Computed values

Ti2GeO6 (#5) by DFT-r2SCAN -> atomic volume 16.4 Å³/atom
SrMg2Sb2 (#164) by DFT-PBEsol -> calculated band gap Eg 0.95 eV
tricobalt tetraoxide (#227), biaxially strained by -4.5% in the (001) plane by PET-OMat-S (machine-learned potential) -> atomic volume 9.2 Å³/atom [experiment: unstrained Co3O4 (Fd-3m): volume 9.43 Å³/atom (301 K, diffraction)]
CsK2Co2F9 (P63/mmc) by PBE+U -> atomic volume 16.9 Å³/atom
HfTaO4 (#115) by MACE-MPA-0 (machine-learned potential) -> atomic volume 10.9 Å³/atom
NaLiSiH6 (F-43m), +0.5% uniaxial strain along [111] by DFT-PBEsol -> calculated band gap Eg 1.30 eV
In3TeSeS, sheet by DFT-r2SCAN -> a 4.091 Å, lattice parameter b 21.12 Å, mean nearest-neighbour distance 2.627 Å, thickness t measured between outermost atomic centres 5.824 Å
D022 VPd3 (I4/mmm), -1.2% biaxial strain in the (001) plane by DFT-PBE -> net spin moment 0.11 Bohr magnetons per atom